Calculated properties

rhombohedral magnesium nickel fluoride Mg2Ni3F12 (#148) | r2SCAN+U (remark: the magnetic order is undecided) | total magnetic moment per atom: 0.2 μB/atom
VCl4 (P2/m), double counting: following, kelvin: 600 | PBEsol+DMFT at 600 K, paramagnetic | largest long-lived local moment of the paramagnet along a single axis from dynamical mean-field theory: 1.1 Bohr magnetons
hexagonal yttrium nickel telluride Y6NiTe2 (#189) | GGA-PBE | total magnetic moment per atom: 0.1 μB/atom
tetragonal vanadium oxide V4O3 (#129) | r²SCAN | ΔEf: -1.9 eV per atom
monoclinic VCl2·2H2O (#12) | r2SCAN+rVV10 | largest atomic magnetic moment: 2.18 Bohr magnetons | net magnetization: 0.00 T | lowest energy among non-FM spin configurations, referenced to FM: -154 meV per magnetic atom
tetragonal RaTi2OTe2 (#123) | r²SCAN | ΔEf: -1.7 eV per atom
monoclinic barium yttrium copper selenide BaYCuSe3 (#11) | HSEsol | total magnetic moment per atom: 0.0 μB/atom
orthorhombic Sr2CoO3F (#42) | r2SCAN+U | largest atomic magnetic moment: 2.86 Bohr magnetons | net magnetization: 0.00 T | lowest energy among non-FM spin configurations, referenced to FM: -154 meV per magnetic atom [expt.: Sr2CoO3F (alloy, I4/mmm): ordered moment = 3.18 μB (for Co, 3 K, neutron powder diffraction)]
monoclinic Fe2AsSe3 (#12) | r²SCAN | rigidity modulus: 105 GPa | Young's modulus: 247 GPa
hexagonal titanium molybdenum boride TiMo4B15 (#189) | GGA-PBE | theoretical energy band gap: 0.0 eV
tetragonal BaTh2PN5 (#140) | G0W0@r2SCAN, before the exciton | theoretical Eg (G0W0, no excitonic correction): 2.45 eV
GdTa2W2C5 (R-3m) | r²SCAN | ΔEf: -0.3 eV per atom
ScRhBi (P-62c) | HSE | theoretical energy band gap: 0.0 eV
orthorhombic As2O2S (#31) | rev-vdW-DF2 | volume per atom: 19 Å³ per atom
hexagonal tin oxide SnO (#185) | optB86b-vdW | ρ: 5.60 g cm⁻³ | ΔE vs. competing phases: 122 meV per atom [expt.: SnO (cubic or tetragonal): density = 6.446 g/cm³]
tetragonal titanium chromium arsenide TiCrAs (#129) | r²SCAN | ΔEf: -0.6 eV per atom